Calculated properties

crystal & space group & system & functional & result & expt. \\
\hline
ordered Sn$_{0.5}$Si$_{0.5}$As & #156 & - & r2SCAN+rVV10 & shear modulus 20 GPa; Young's modulus 48 GPa & - \\
MgOsSe4 & Pna21 & - & DFT (r2SCAN) & formation energy -0.53 eV/atom & - \\
Y2GeI2 & R-3m & temperature: 900, bands: hse06, carriers: electrons, doping: 19 & phonons at Γ and the response to a field (r2SCAN+D4) & static permittivity, as AMSET was given it 18.4; polar phonon's effective energy 24 meV & - \\
Fe$_2$TaSi & #225 & - & DFT (r2SCAN) & volume 12.4 Å³/atom & - \\
Zr2O & Pnnm & - & DFT (r2SCAN) & phonon-limited resistivity at 300 K along the best direction 26.74 μΩ cm; ratio of the highest to the lowest resistivity by direction 1.79; phonon-limited resistivity at 77 K by Ziman's formula in r2SCAN 4.00 μΩ cm; rise of the phonon-limited resistivity with temperature at 300 K in r2SCAN 0.391 % per K; Drude lifetime of the electrons at 300 K in r2SCAN 14.0 fs; plasma energy in r2SCAN 3.16 eV & - \\
half-Heusler ScNiBi & F-43m & - & DFT (r2SCAN) & volume 20.0 Å³/atom & - \\
LiGa2AlTe3 & P2/c & - & r2SCAN+rVV10 & volume 28.7 Å³/atom & - \\
KHf$_2$V$_3$O$_{12}$ & #167 & - & r2SCAN+U & formation energy -2.92 eV/atom & - \\
PbRe$_2$O$_8$ & #164 & - & HSE06 with spin-orbit coupling where it matters, at 300 K & density-of-states mass of the holes in HSE06 3.88 mₑ & - \\
ordered Hg$_{0.5}$Cd$_{0.5}$I$_2$ & #2 & - & DFT (r2SCAN) & bulk modulus 9 GPa & - \\
BiTe2 & C2/m & - & r2SCAN, intrinsic part, bands filled at 300 K & spin Hall conductivity in r2SCAN 118 ħ/e S/cm; spin Hall conductivity in r2SCAN with the spin along its own flow 60 ħ/e S/cm & - \\
α-BiNbO$_4$ & - & - & hybrid DFT (HSE06) & computed band gap 4.35 eV & band gap = 3.08 eV (powder, diffuse reflectance) \\
CaPb$_3$S$_4$ & #221 & - & DFT (r2SCAN) & bulk modulus 59 GPa & - \\
CdSb2 & I4122 & carriers: holes, per-atom: 0.1 & DFT (r2SCAN) & superconducting temperature with 0.1 holes per atom in r2SCAN 4.4 K; superconducting temperature by anisotropic theory with 0.1 holes per atom in r2SCAN 4.5 K; electron-phonon coupling λ with 0.1 holes per atom in r2SCAN 0.91; logarithmic mean energy of the phonons that couple with 0.1 holes per atom in r2SCAN 6.6 meV & - \\
Nb$_3$As$_2$Te$_2$ & #166 & - & isotropic Eliashberg theory in r2SCAN & superconducting temperature by isotropic Eliashberg theory 4.7 K & - \\
Ti$_2$Ta$_2$Ga$_5$Sb$_3$ & #3 & - & r2SCAN+rVV10 & formation energy -0.26 eV/atom & - \\